Compound  Space group  Case  Method  Remark  Result  measured
CsRb2IrO4  #119  -  HISS  doubtful  theoretical largest energy gap near the Fermi level 2.358 eV  -
Mg2CuAs2O8  P-1  neutral He interstitial, 26-atom cell  DD-r2SCANH  -  theoretical largest energy gap near the Fermi level 6.148 eV; theoretical E_gap (HOMO-LUMO) 6.148 eV; total spin magnetic moment of the cell 2 Bohr magnetons; largest local magnetic moment (spin contribution) 0.815 Bohr magnetons  -
CuH6N2Br  C2/c  As substituting for N, 1 in 12  HSE06+D3(BJ)  -  theoretical largest energy gap near the Fermi level 3.571 eV; theoretical E_gap (HOMO-LUMO) 3.571 eV  -
InGa5As5Sb  #6  -  mBJ  -  theoretical largest energy gap near the Fermi level 0.705 eV; theoretical E_gap (HOMO-LUMO) 0.705 eV  -
PtTe2  -  Ti(Pt) in a sheet, 1 of 12 replaced  HSE06 hybrid DFT  -  theoretical largest energy gap near the Fermi level 0.879 eV; theoretical E_gap (HOMO-LUMO) 0.879 eV  -
delafossite ScCuO2  R-3m  -  DSH  -  theoretical largest energy gap near the Fermi level 4.522 eV; theoretical E_gap (HOMO-LUMO) 4.522 eV  optical gap 3.88 eV (3-layer polytype, powder, UV-vis absorption spectra)
Hg3Se2Te  #25  V(Se) (q = 0) (site 1 of 3), supercell of 24 atoms  HSE06 hybrid DFT  -  theoretical largest energy gap near the Fermi level 0.357 eV; theoretical E_gap (HOMO-LUMO) 0.357 eV  -
CuAlCl4  #82  -  mTASK  -  theoretical largest energy gap near the Fermi level 5.043 eV; theoretical E_gap (HOMO-LUMO) 5.043 eV  CuAlCl4 (P-42c): optical gap 4.39 eV (powder, diffuse reflectance)
Cd3Hg2S2Se3  R3m  Zn substituting for Cd (site 1 of 3), 11.1% Zn  HSE06 hybrid DFT  -  theoretical largest energy gap near the Fermi level 0.791 eV; theoretical E_gap (HOMO-LUMO) 0.791 eV  -
H6AlO4I  #15  Hg(Al), 1 of 4 replaced  DD-PBE0  -  theoretical largest energy gap near the Fermi level 4.403 eV; theoretical E_gap (HOMO-LUMO) 1.998 eV; total spin magnetic moment of the cell 1 Bohr magnetons; largest local magnetic moment (spin contribution) 0.293 Bohr magnetons  -
Cu2ZnSiO4  #12  S(O) (4-fold site), 1 of 16 replaced  HSE06 hybrid DFT  -  theoretical largest energy gap near the Fermi level 2.565 eV; theoretical E_gap (HOMO-LUMO) 2.565 eV  -
LiAuP2  #12  Sb(P), Sb doping level: 3.12%  HSE06 hybrid DFT  -  theoretical largest energy gap near the Fermi level 0.753 eV; theoretical E_gap (HOMO-LUMO) 0.753 eV  -
NbMo2Se6  -  Nb(Mo) (q = 0) (site 2 of 2) in a sheet, supercell of 27 atoms  HSE06+SOC  -  theoretical largest energy gap near the Fermi level 0.998 eV; total spin magnetic moment of the cell 1.985 Bohr magnetons; largest local magnetic moment (spin contribution) 0.378 Bohr magnetons; maximum magnitude of the site-projected orbital moment 0.169 Bohr magnetons  -
Bi2SO6  #15  Se(S), 1 of 4 replaced  DD-RSH-CAM+SOC  -  theoretical largest energy gap near the Fermi level 4.213 eV; theoretical E_gap (HOMO-LUMO) 4.213 eV  -
Cs2ZrO3  Cmcm  -  vdW-DF2  -  theoretical largest energy gap near the Fermi level 4.038 eV; theoretical E_gap (HOMO-LUMO) 4.038 eV  -
Ga5AlAs5Sb  Cm  Bi substituting for Sb, 1 in 4  HSE06 hybrid DFT  -  theoretical largest energy gap near the Fermi level 1.166 eV; theoretical E_gap (HOMO-LUMO) 1.166 eV  -
ordered Mg0.125Zn0.875O  #12  O(i) (q = 0), supercell of 48 atoms  r2SCAN meta-GGA  -  theoretical largest energy gap near the Fermi level 2.045 eV; theoretical E_gap (HOMO-LUMO) 2.045 eV  -
kesterite-type Cu2ZnSnSe4  -  Au(Cu) (site 1 of 2), 1 of 10 replaced  HSE06 hybrid DFT  -  theoretical largest energy gap near the Fermi level 0.686 eV; theoretical E_gap (HOMO-LUMO) 0.686 eV  undoped Cu2ZnSnSe4 (kesterite, I-4): band gap 1.0 eV (approximate value)
ilmenite-type CuVO3  #148  -  HSE06 hybrid DFT  -  theoretical largest energy gap near the Fermi level 1.737 eV; theoretical E_gap (HOMO-LUMO) 1.737 eV  -
hexagonal InGaO3  -  -  HSE06 hybrid DFT  -  theoretical largest energy gap near the Fermi level 3.300 eV; theoretical E_gap (HOMO-LUMO) 3.300 eV  InGaO3 (β-Ga2O3 type, C2/m): band gap 3.3 eV (approximate)
SrV2O6  #12  -  DD-PBE0  -  theoretical largest energy gap near the Fermi level 4.476 eV; theoretical E_gap (HOMO-LUMO) 4.476 eV  -
NaCaLaF6  P3  -  r2SCAN meta-GGA  -  theoretical largest energy gap near the Fermi level 7.445 eV; theoretical E_gap (HOMO-LUMO) 7.445 eV  -
K2BaCd2Te4  #2  Sb(Cd), 1 of 6 replaced  DD-RSH-CAM  -  theoretical largest energy gap near the Fermi level 1.678 eV; theoretical E_gap (HOMO-LUMO) 1.678 eV; total spin magnetic moment of the cell 1 Bohr magnetons; largest local magnetic moment (spin contribution) 0.468 Bohr magnetons  -
CsNa2YBr6  #146  Br(Na) (q = 0) (site 2 of 2), supercell of 30 atoms  DSH  -  theoretical largest energy gap near the Fermi level 4.503 eV; theoretical E_gap (HOMO-LUMO) 4.503 eV  -